DFT results

Crystal & Space group & Case & Functional & Remark & Aggregate compressional wave velocity V$_{P}$ [km/s] & S-wave velocity of the polycrystalline material [km/s] & Elastic Debye temperature θ$_{D}$ [K] & experiment \\
\hline
half-Heusler BiPtLa & - & - & PET-OMat-S (machine-learned potential) & - & 3.414 & 1.803 & 197.1 & - \\
barium lead titanium oxide Ba$_{2}$PbTiO$_{6}$ & Fm$\bar{3}$m, cubic & - & MACE-MPA-0 (machine-learned potential) & - & 5.663 & 3.197 & 432.9 & - \\
Mn3AsC & Pm-3m & - & MACE-MPA-0 (machine-learned potential) & not the ground state & 4.721 & 2.917 & 417.4 & - \\
intermetallic Pt$_{3}$Fe & Pm$\bar{3}$m, cubic & using the Ni$_{3}$Fe cell parameters & EAM (force field) & - & 5.526 & 1.622 & 246.8 & - \\
gallium aluminum antimonide GaAlSb$_{2}$ & Pmn2$_{1}$, orthorhombic & - & r²SCAN+D4 & - & 4.553 & 2.629 & 283.4 & - \\
B2 AlNi & Pm$\bar{3}$m, cubic & - & AM05 & - & 6.806 & 3.627 & 530.2 & - \\
LiPd7 & Fm-3m & - & PET-OMAD-S (machine-learned potential) & - & 4.673 & 2.159 & 298.8 & - \\
RuFe & Pm-3m & - & r2SCAN meta-GGA & doubtful & 6.079 & 3.233 & 455.8 & - \\
Cu3In & Pm-3m & on the lattice of Cu3Ge & PET-MAD-S 1.6 (machine-learned potential) & - & 5.284 & 2.671 & 385.3 & - \\
titanium nitride TiN & Fm$\bar{3}$m, cubic & using the HfN cell parameters & MACE-MPA-0 (machine-learned potential) & - & 7.191 & 4.331 & 629.0 & unstrained TiN (Fm-3m): longitudinal speed of sound 9.4 km/s (Brillouin scattering), transverse speed of sound 5.72 km/s (Brillouin scattering), Debye temperature 650 K \\
fcc Pt & - & - & SevenNet-0 (machine-learned potential) & - & 3.907 & 1.512 & 203.7 & longitudinal speed of sound 3.96 km/s (298 K), transverse speed of sound 1700 m/s (298 K, approximate typical value), Debye temperature 240 K (low-temperature value) \\
intermetallic NiZr & Pm$\bar{3}$m, cubic & - & PET-OMat-S (machine-learned potential) & - & 4.565 & 1.555 & 206.9 & NiZr (CrB type, Cmcm): Debye temperature 270 K \\
CuAu-ordered GaInSb$_{2}$ & - & - & DFT-LDA & doubtful: the run may have ended in a false, metastable or unconverged electronic or spin state & 3.800 & 2.050 & 216.7 & - \\
HgBa$_{2}$TeO$_{6}$ & Fm$\bar{3}$m, cubic & - & PET-OMat-S (machine-learned potential) & - & 4.460 & 2.109 & 281.7 & - \\
Al & Fm$\bar{3}$m, cubic & - & MACE-MPA-0 (machine-learned potential) & - & 6.599 & 3.183 & 418.7 & longitudinal speed of sound 6320 m/s (acoustic wave velocities), transverse speed of sound 3.1 km/s (torsion wave in bar), Debye temperature 394 K (fcc) \\
Ga3P2As & Imm2 & - & DFT (PBEsol) & - & 5.646 & 3.297 & 395.2 & - \\